At the PET-OMAD-S (machine-learned potential) level, rock-salt BaS in Fm-3m shows a V/N of 31.9 Å³/atom. When it is measured, the volume is 32.58 Å³/atom (diffraction). According to GGA-PBEsol, KCrAs2S7 in C2 (+1.6% biaxial strain in the (001) plane) has a V/N of 25.3 Å³/atom.